1. orthorhombic B4PAsSb2 [Pmm2], at 2 GPa: B3PW91 computed VBM–CBM gap 1.38 eV
2. trigonal Ba2SH2 [P-3m1], at 4.5 GPa: DD-r²SCANH computed VBM–CBM gap 3.85 eV
3. hexagonal titanium nitride [P-6m2], on the lattice of MoN: HSE06 computed VBM–CBM gap 0.00 eV [experiment: unstrained TiN (rock-salt (B1), Fm-3m): band gap 0 eV (a metal, no gap)]
4. rhombohedral ordered Cd0.25Zn0.75Se0.5Te0.5 [R3m], +1.5% uniaxial strain along [11-20]: HSE06 computed VBM–CBM gap 0.86 eV
5. rhombohedral TlCsO2 [R-3m], -1.5% biaxial strain in the (0001) plane: M05 computed VBM–CBM gap 3.49 eV
6. monoclinic indium monotelluride [C2/m]: DD-r²SCANH+SOC computed VBM–CBM gap 1.47 eV [experiment: InTe (tetragonal TlSe-type, I4/mcm): band gap 0.4 eV (77 K, scanning tunnelling spectroscopy)]
7. rhombohedral HfNbCN [R3m]: r²SCAN computed VBM–CBM gap 0.00 eV
8. tetragonal Ag4Pd5 [I4/mmm]: HSE06 computed VBM–CBM gap 0.00 eV
9. orthorhombic AlSc2LaN4 [Pmmm], on the lattice of YSc2AlN4: GGA-PBEsol computed VBM–CBM gap 0.00 eV
10. seifertite (SiO2) [Pbcn]: DD-RSH-CAM computed VBM–CBM gap 9.93 eV [experiment: SiO2 (quartz, P3121): band gap 9.0 eV (approximate)]
11. trigonal Sn3TiS6Te2 [P3m1], -4.5% uniaxial strain along [11-20], other dimensions held: r²SCAN+SOC computed VBM–CBM gap 0.00 eV
12. rhombohedral In7PAs6 [R3m]: WC computed VBM–CBM gap 0.00 eV
13. rhombohedral ordered In0.2Al0.8Sb [R3m]: GGA-PBEsol computed VBM–CBM gap 0.83 eV
14. hexagonal AgLuO2 [P6_3/mmc]: HSE06 computed VBM–CBM gap 3.55 eV
15. Sn2Ge7Si [P1]: HSE06 computed VBM–CBM gap 0.63 eV
16. half-Heusler lithium zinc nitride, +1% uniaxial strain along [111], other dimensions held: GGA-PBEsol computed VBM–CBM gap 0.63 eV [experiment: unstrained LiZnN (F-43m): band gap 1.98 eV (photoacoustic spectroscopy)]
17. tetragonal Fr2PBr5 [I4mm]: GGA-PBEsol computed VBM–CBM gap 2.33 eV
18. cubic AlGaZn [F-43m]: HSE06 computed VBM–CBM gap 0.00 eV
19. cubic VCsF3 [Pm-3m]: HSE06 computed VBM–CBM gap 4.89 eV
20. tetragonal CdBeGe2As4 [I-4], +1% uniaxial strain along [001]: rMGGAC computed VBM–CBM gap 1.18 eV
21. tetragonal Au4NiMg2 [I4/mmm]: optB86b-vdW computed VBM–CBM gap 0.00 eV
22. ScPt2Cu [I4/mmm]: vdW-DF3-opt2 computed VBM–CBM gap 0.00 eV
23. triclinic MoCrTa4Ti4 [P-1], -2.4% biaxial strain in the (001) plane: HSE06 computed VBM–CBM gap 0.00 eV
24. WAlO4 [C2/m], +2% biaxial strain in the (001) plane: LDA computed VBM–CBM gap 1.01 eV
25. orthorhombic Ga3AlPBi3 [Pmm2], on the lattice of Ga3AlPSb3: r²SCAN computed VBM–CBM gap 0.00 eV
26. tetragonal SnGaMn [I4mm]: PBEsol+DMFT (remark: not the ground state) computed VBM–CBM gap 0.00 eV
27. tetragonal cadmium selenide [I4/m]: HSE06 computed VBM–CBM gap 1.66 eV [experiment: CdSe (hexagonal, P63mc): band gap 1.7 eV]
28. tetragonal IrMnHf2 [I4/mmm]: mBEEF computed VBM–CBM gap 0.00 eV
29. trigonal V2PbSrO8 [P-3]: CAM-B3LYP+SOC computed VBM–CBM gap 7.01 eV
30. cubic zinc hexafluorotitanate [Fm-3m], +3% biaxial strain in the (001) plane: r²SCAN computed VBM–CBM gap 4.76 eV
31. rhombohedral Sc4S [R-3m]: LDA computed VBM–CBM gap 0.00 eV
32. wolframite nickel tungstate: PBEsol+SOC (remark: not the ground state) computed VBM–CBM gap 0.52 eV [experiment: band gap 3.0 eV (monoclinic wolframite, powder, 300 K, optical absorption)]